First-principles data

| Crystal | Symmetry | Case | Theory | Remark | Result | experimental value |
|---|---|---|---|---|---|---|
| Tl4In3AlS8 | P4/nbm | - | HSE06 | - | calculated band gap 1.34 eV | - |
| KBaRh3PtBi4 | P-1 | (011) surface | r2SCAN+rVV10 | - | surface energy 0.84 J/m2 | - |
| monoclinic Ca5LaCu16Al7 | Cm | - | r2SCAN | - | formation energy -0.23 eV/atom | - |
| ThCr2Si2-type LaCo2Si2 | I4/mmm | - | r2SCAN | - | volume 16.2 Å³/atom | volume 16.27 Å³/atom (diffraction) |
| hexagonal KAu2 | P6/mmm | - | r2SCAN+rVV10 | - | formation energy -0.17 eV/atom | - |
| tetragonal Sr2CuSF3 | P4/nmm | - | HSE06 | - | calculated band gap 2.98 eV | - |
| SrBiNiTaO6 | Pc | - | HSE06 | - | calculated least direct gap 4.41 eV; density 8.22 g/cm³ | - |
| monoclinic AgS2 | C2/m | (1 0 0)-oriented surface | r2SCAN | - | adsorption energy of O by r2SCAN 1.47 eV; adsorption energy of OH by r2SCAN 0.94 eV; adsorption energy of O less that of OH by r2SCAN 0.53 eV | - |
| Sc2RuAl3 | P63/mmc | - | r2SCAN | - | density 4.38 g/cm³; energy above competing phases -57 meV/atom; cohesive energy 4.89 eV/atom; states at Fermi level 0.64 per eV per atom | - |
| cubic double perovskite barium zinc tungstate | - | - | an optimally tuned hybrid with spin-orbit coupling | - | calculated band gap 4.90 eV | - |
| rhombohedral RbLa4InSb2Te2 | R-3m | (0001)-oriented surface | r2SCAN+rVV10 | - | surface energy 0.49 J/m2 | - |
| hexagonal TlTa6W2Si8N20 | P-6m2 | - | PBEsol | - | formation energy -1.14 eV/atom | - |
| tetragonal Ti4N5 | I4/m | - | r2SCAN | - | share of the equilibrium shape on {001} 28 % | - |
| tetragonal LuSc2WRu4 | I4/mmm | - | r2SCAN | - | formation energy -0.45 eV/atom | - |
| Ti4GaGe | P-6m2 | - | r2SCAN | - | density 5.86 g/cm³; energy above competing phases 27 meV/atom; cohesive energy 4.78 eV/atom; states at Fermi level 0.63 per eV per atom | - |
| rhombohedral Ba2Pd3Ag14 | R-3m | - | r2SCAN | - | shear modulus 27 GPa; Young's modulus 73 GPa | - |
| Ag3TaS4 | P-43m | - | HSE06 | - | calculated band gap 1.69 eV | - |
| cubic TaRu4Al3 | Im-3m | - | r2SCAN | - | shear modulus 123 GPa; Young's modulus 315 GPa | - |
| triclinic Pb3Sc4O12 | P-1 | - | r2SCAN | - | volume 12.5 Å³/atom | - |
| triclinic CuSb31O48 | P1 | - | r2SCANh | - | magnetic moment 0.00 μB/atom | - |
| orthorhombic Rb2Cu2TeS | Pmmn | - | r2SCAN | - | formation energy -0.77 eV/atom | - |
| tetragonal Li2Mg5Ti3O5N3F2 | P4/mmm | - | r2SCAN | - | volume 9.2 Å³/atom | - |
| Li12Nb4O15(O2) | Cm | (010) surface | r2SCAN | - | surface energy 0.82 J/m2 | - |
| tetragonal Co3Ir4Al | P4/mmm | (1 1 2)-oriented surface | r2SCAN | on (112), with the saddle 0.01 eV below the gas | barrier to splitting gaseous H2O in r2SCAN 0.00 eV | - |